Simulation summary

formula, symmetry, experiment, functional, result
CP₂V₅, Pbam, -, r2SCAN, mean net atomic charge of V from Bader analysis 1.03 e; mean net atomic charge of C from Bader analysis -1.80 e; mean net atomic charge of P from Bader analysis -1.66 e
AuPdPt, C2/m, -, r2SCAN, E_form -0.02 eV per atom
Mn₂Se₄TiTl₂, C2/m, -, r2SCAN shifted to the HSE06 gap, index of refraction along b at a wavelength of 589 nm 3.21; principal refractive index at 589 nm (axis inclined 7° to c) 3.58; index of refraction at 589 nm approximately perpendicular to the bc-plane 3.87
Fe₂TaTi, Fm-3m, -, r2SCAN, free-carrier plasma frequency 4.72 eV; rms Fermi velocity ⟨v_F²⟩^(1/2) 4.74 ×10⁵ m/s; ρλ 10.7 ×10⁻¹⁶ Ω m²; charge-current spin polarization P_j 67 %
BaTaF7, P21/m, -, r2SCAN, mean net atomic charge of Ba from Bader analysis 1.79 e; mean net atomic charge of Ta from Bader analysis 3.29 e; mean net atomic charge of F from Bader analysis -0.73 e
MoNiO₉P₂Zn, Pnma, -, r2SCAN+U shifted to the HSE06 gap, calculated absorption onset energy minus bandgap 0.40 eV; direct optical absorption onset E_onset at 10 μm⁻¹ 3.93 eV; absorption coefficient at 589 nm from direct transitions 0.21 per μm; ideal solar conversion efficiency of a 0.5 micron thick PV cell without phonon-assisted absorption 10.7 %
Fr2KLuI6, Fm-3m, -, r2SCAN+rVV10, electron band mass 1.10 m_0
L12 LaPd₃, -, -, r2SCAN, CIE L* 77; a* (CIELAB colour) -3; b* value 1; C* value in CIELAB color space 3
AuKSe₃U, Cmcm, -, r2SCAN+rVV10, electron effective mass along [001] 1.2 m_0; effective electron mass in the a direction 6.5 m_0
Sc4Ir2CuZn, R-3m, -, r2SCAN, Bader volume averaged over Sc sites 10.5 Å3; Bader volume averaged over Ir sites 28.9 Å3; Bader volume averaged over Cu sites 18.1 Å3; Bader volume averaged over Zn sites 18.4 Å3
BiEuO₉W₂, Pnma, "volume = 13.99 Å³/atom (293 K, diffraction)", r2SCAN, average volume per atom 14.1 Å3/atom
Co2Ge3Se3, R-3, -, r2SCAN shifted to the HSE06 gap, calculated absorption onset energy minus bandgap 0.20 eV; direct optical absorption onset E_onset at 10 μm⁻¹ 2.17 eV; absorption coefficient at 589 nm from direct transitions 7.9 per μm; ideal solar conversion efficiency of a 0.5 micron thick PV cell without phonon-assisted absorption 26.4 %
Na3AlF6, Immm, "Na3AlF6 (monoclinic, P21/c): density = 2.9 g/cm³ (293 K)", r2SCAN, mass density 2.84 g/cm3
C₉H₁₃Cl₂N₃O₄PtS, P-1, -, r2SCAN+rVV10, energy above the hull (EAH) 392 meV atom⁻¹; cohesive energy (E_coh) 4.41 eV per atom; mass density 2.36 g/cm3; spin-orbit-corrected formation energy per atom -0.249 eV per atom
Ba₆PPt, C2/m, -, r2SCAN+rVV10, minimum Ba–Pt interatomic distance 3.12 Å; minimum Ba–P interatomic distance 3.15 Å
B₂InO₆Pa, C2/c, -, r2SCAN, r2SCAN E_g w/o SOC 1.99 eV
Ru₂Sc₂Ti, Cmmm, -, r2SCAN, imaginary part of the dielectric constant due to interband transitions at 0.5 eV 25; imaginary part of the dielectric constant due to interband transitions at 0.75 eV 17; imaginary part of the dielectric constant due to interband transitions at 1 eV 18; imaginary part of the dielectric constant due to interband transitions at 1.25 eV 19; imaginary part of the dielectric constant due to interband transitions at 1.5 eV 18; imaginary part of the dielectric constant due to interband transitions at 2 eV 27
In₃IrMg₃Pt₂, P-62m, -, r2SCAN, unscreened Drude plasma energy 4.64 eV; smallest principal Drude plasma energy ħω_p 4.32 eV; energy of the lowest-lying plasmon 13.33 eV; −Re(ε)/Im(ε) at a wavelength of 633 nm 0.83; solar absorptance at zero transmittance 34 %; light transmittance τ_v of a 10 nm layer 33 %
C₂EuN₂O₂, R3c, -, r2SCAN, Bader volume averaged over Eu sites 19.1 Å3; Bader volume averaged over C sites 4.0 Å3; Bader volume averaged over O sites 14.8 Å3; Bader volume averaged over N sites 13.4 Å3
CaPdRhSn, F-43m, -, r2SCAN, total DOS at the Fermi energy calculated with SOC 0.67 per eV per atom
HfPd₄TiZn₂, P4/mmm, -, r2SCAN, bandgap calculated with spin–orbit coupling (SOC) 0.00 eV
Ca₂CoRu₃Si₄, P-4m2, -, r2SCAN, average volume per atom 16.4 Å3/atom
CaLaPt₂Zn₂, P-3m1, -, r2SCAN, absorption cross section per unit volume of a small sphere in water from 400 to 700 nm 22 μm²/μm³; absorption cross section per unit volume of a small sphere in water from 700 to 1350 nm 6.1 μm²/μm³
BaZn2In9, P6/mmm, -, r2SCAN, free-carrier plasma frequency 5.58 eV; rms Fermi velocity ⟨v_F²⟩^(1/2) 8.65 ×10⁵ m/s; ρλ 14.5 ×10⁻¹⁶ Ω m²; minimum plasma frequency 5.53 eV; maximum plasma frequency 5.68 eV; electrical resistivity times electron mean free path (ρ·λ) for transport along the best axis 13.3 ×10⁻¹⁶ Ω m²